Computed values

* N3 Nb3 Ti1 (Immm): PBEsol atomic volume 11.4 Å3/atom
* C10H2Cl2O2S2 (P21/c), at 2 GPa: r²SCAN+D3(BJ) atomic volume 12.5 Å3/atom [experiment: C10H2Cl2O2S2 (P21/c) at ambient pressure: volume 14.55 Å³/atom (100 K, diffraction)]
* NdIrAs (I41md): PBEsol ΔE_f -0.94 eV/atom
* CsSnH (P21/m): PBEsol lowest ω_opt(Γ) (< 0 if imaginary) 48.27 cm⁻¹
* β-Y2NCl3, +2.4% [010] uniaxial strain, lateral dimensions fixed: PBEsol computed minimum direct energy gap 2.615 eV
* Ba2 Nb5 O9 (P4/mmm), (001) in-plane biaxial strain of +3%, no out-of-plane cell relaxation: r2SCAN near-Fermi-level density of states (DOS, window half-width ≈ 0.4 eV) 0.189 states/eV per atom, ΔE vs. the undeformed cell 34.47 meV per atom, avg. in-plane stress (+ = tension) 12.68 GPa
* Co6 Cu1 Ti5 (Immm), uniaxially strained by +3% along [001]: HSE06 near-Fermi-level density of states (DOS, window half-width ≈ 0.4 eV) 0.414 states/eV per atom, ΔE vs. the undeformed cell 7.938 meV per atom, longitudinal stress in uniaxial tension (+) or compression (−) 6.789 GPa
* Li1 Mo1 O4 Rb1 (P63): WC computed minimum direct energy gap 4.715 eV
* CuNbO3 (P21/c): r2SCAN ΔE_f -2.16 eV/atom
* Ge3 Y1 (I4/mmm): MACE-MPA-0 (machine-learned potential) ΔE_f -0.39 eV/atom
* 15R-SiC, uniaxially strained by -0.8% along [1-100]: PBEsol conduction-band effective mass 0.34 m0 [experiment: unstrained SiC (15R, R3m): electron mass 1 m_e]
* Mn1 Sb2 Sr1 (P4/nmm): LAK largest single-site spin moment (m_max) 4.149 μ_B [experiment: Mn1 Sb2 Sr1 (orthorhombic Pnma): ordered moment 4 μB (single crystal, for Mn, 80 K, single-crystal neutron diffraction)]